First-principles data

In experiments on unstrained W2NiLi2O8 (triclinic, P-1), the ordered moment is 1.8 μB (for Ni, 1.5 K, neutron powder diffraction). With SCAN, we obtain for W$_2$NiLi$_2$O$_8$ (space group No. 2) (under biaxial strain of -1.5% in the (010) plane) a largest atomic spin magnetic moment of 1.662 μ_B.
Calculations on a free-standing 2D crystal of CaH$_4$CdO$_4$ with rVV10 yield a calculated band gap E$_g$ of 2.7 eV.
Calculations on PbSiCSn (space group P3m1) (at 1.5 GPa) with r2SCAN+rVV10 yield a DOS near E$_F$ (about ±0.4 eV) of 0.316 states/eV per atom.
With r2SCAN, we obtain for CdZnTe2 (space group P3m1) (-3% uniaxial strain along [11-20], other dimensions held) a CBM effective mass of 0.10 m0.
With revPBE, we obtain for AuPt (space group No. 187) (under biaxial strain of +1.5% in the (0001) plane) an average electron speed at the Fermi level of 6.500 10⁵ m/s and an avg. in-plane stress (+ = tension) of 4.254 GPa.
Calculations on MoWO$_6$ (space group No. 99) (-1.5% (001) biaxial strain, out-of-plane dimension fixed) with PET-MAD-S 1.6 (machine-learned potential) yield a strain energy E$_s$ of 8.677 meV per atom and an avg. in-plane stress (+ = tension) of -6.739 GPa.
With PET-OMat-S (machine-learned potential), we obtain for CdPb$_2$SeTe$_2$ (space group No. 164) a bulk modulus of 43 GPa.
With revTPSS, we obtain for Al$_5$CuNi$_2$IrCo (space group No. 6) (remark: doubtful: it includes the strain energy of another functional's geometry) an E$_f$ of -0.6 eV/atom.